First-principles data

Task: estimate the r²SCAN result for MgAgCu2 (I-4m2).
Answer: volume 14.5 Å3/atom

Task: estimate the SevenNet-0 (machine-learned potential) result for the Zr-V-Zn compound ZrVZn (No. 129) (at 2.5 GPa).
Answer: volume 16.6 Å3/atom

Q: What does LDA give for Mn2SnS4 (Cmmm) (+1.5% shear strain between [010] and [100])?
A: The near-Fermi-level density of states (DOS, window half-width ≈ 0.2 eV) is 0.154 states/eV per atom, the highest spin magnetic moment among all atomic sites is 4.329 μB, the strain energy is 0.526 meV/atom and the shear component of the stress tensor is 0.626 GPa.

Task: estimate the HSE06 result for K3MgCuBiO6 (No. 5).
Answer: ρ_calc 5.179 g/cm^3, average nearest-neighbor distance ⟨d_NN⟩ 2.210 Å, lattice parameter a 5.464 Å, unit cell dimension b 9.875 Å, unit cell dimension c 6.299 Å and conventional-cell β 105.7 degrees

Task: estimate the r²SCAN result for NaLi3ZrSe4 (P-43m).
Answer: conduction-band effective mass 1.11 m_0

Task: estimate the HSE06 result for the Pt-Ni-Ga compound PtNi2Ga3 (No. 123).
Answer: lowest q = 0 optical phonon frequency ν_opt (minus sign if imaginary) 48.03 1/cm

Q: What does PBEsol give for dibismuth tritelluride (Bi2Te3) (No. 109) (remark: without LO-TO splitting)?
A: The highest-frequency Γ mode without LO–TO splitting is 138 1/cm.
As measured, Bi2Te3 (tetradymite, R-3m) has a highest zone-centre phonon of 134 cm⁻¹ (Raman spectroscopy).

Q: What does r²SCAN give for MgLuNO (No. 26) (on the lattice of MgLaNO)?
A: The lowest q = 0 optical phonon frequency ν_opt (minus sign if imaginary) is 92.95 1/cm, the average high-frequency dielectric constant is 4.509 and the zero-frequency electronic refractive index (directional average) is 2.123.

Q: What does v2-sregTM give for Al5N2AsSb2 (No. 160)?
A: The near-Fermi-level density of states (DOS, window half-width ≈ 0.2 eV) is 0.299 states/eV per atom.

Q: What does HSE06 give for the rubidium thallium hafnium fluoride RbTlHfF6 (No. 149) (on the lattice of CsTlHfF6)?
A: The calculated E_g (direct) is 6.430 eV.

Q: What does PBEsol give for the Ba-Ga compound Ba2Ga (No. 139)?
A: The volume is 40.2 Å3/atom.

Task: estimate the SevenNet-l3i5 (machine-learned potential) result for the V-Mo-Co compound VMo2Co9 (No. 164).
Answer: K_0 276 GPa